Simulation summary

Within vdW-DF3-opt2, Hf2AlSi2 (Immm) (+1.6% biaxial strain in the (010) plane) is found to have a calculated VBM–CBM gap of 0.0 eV.

Within HSE06, Sn3CuO4 (No. 38) is found to have a calculated VBM–CBM gap of 0.0 eV.

Ni3CuPt2 (C2/m) was studied in HSE06, where its calculated VBM–CBM gap equals 0.0 eV.

ordered Ge0.125Si0.875 (No. 8) (-1.6% biaxial strain in the (001) plane) was studied in LC-ωPBE, where its calculated VBM–CBM gap equals 5.1 eV.

NiPdO2 (No. 166) (+0.5% biaxial strain in the (0001) plane) was studied in HSE06, where its calculated VBM–CBM gap equals 0.0 eV.

Within HSEsol, Ni3C (R-3c) is found to have a calculated VBM–CBM gap of 0.0 eV.

3R-silver gallium oxide was studied in RS-DDH, where its calculated VBM–CBM gap equals 2.2 eV. Experiment gives it a band gap of 2.5 eV (3-layer polytype, powder, diffuse reflectance).

ScAlN2 (P3m1) (+2% biaxial strain in the (11-20) plane, other dimensions held) was studied in WC, where its calculated VBM–CBM gap equals 2.9 eV.

Within DD-r2SCANH, Zr2PtS3Se3 (No. 156) is found to have a calculated VBM–CBM gap of 1.0 eV.

ZrBaSb2O8 (No. 164) was studied in r2SCAN, where its calculated VBM–CBM gap equals 3.3 eV.

Within r2SCAN, Y2HfO3 (I4/mmm) is found to have a calculated VBM–CBM gap of 0.0 eV.

Within HSE12s, CuNa5O4 (No. 12) is found to have a calculated VBM–CBM gap of 2.8 eV.

Within WC, CaZnSi2N4 (I-4) is found to have a calculated VBM–CBM gap of 2.7 eV.

Within r2SCAN, ZnLi4N2 (No. 166) is found to have a calculated VBM–CBM gap of 1.5 eV.

Within HSE06, ZnAuGe (No. 216) is found to have a calculated VBM–CBM gap of 0.0 eV.

VNbSe5 (No. 5) was studied in HSE06, where its calculated VBM–CBM gap equals 0.0 eV.

Within r2SCAN+D3(BJ), CdBiSbF8 (Cm) (on the lattice of MgBiSbF8) is found to have a calculated VBM–CBM gap of 4.6 eV.

Within r2SCAN, BiLuO4 (No. 15) (on the lattice of ScBiO4) is found to have a calculated VBM–CBM gap of 1.1 eV.

Within DSH, Hf2N2S (No. 71) is found to have a calculated VBM–CBM gap of 3.4 eV.

Ir5ZrP (No. 123) was studied in r2SCAN+SOC, where its calculated VBM–CBM gap equals 0.0 eV.

Within GW (G0W0@r2SCAN), zincblende magnesium selenide is found to have a calculated VBM–CBM gap of 4.4 eV. Measurements on it find a band gap of 4.05 eV (zinc blende, 300 K).

Within HSE06, Cu2AgPt (No. 99) is found to have a calculated VBM–CBM gap of 0.0 eV.

Within optB86b-vdW, ZrCaGeO5 (No. 15) (-1.6% biaxial strain in the (001) plane) is found to have a calculated VBM–CBM gap of 4.0 eV.

Within HSE06+D3(BJ), ordered Hf0.2Ti0.8S0.8Se1.2 (No. 156) (-3.6% uniaxial strain along [1-100], other dimensions held) is found to have a calculated VBM–CBM gap of 0.0 eV.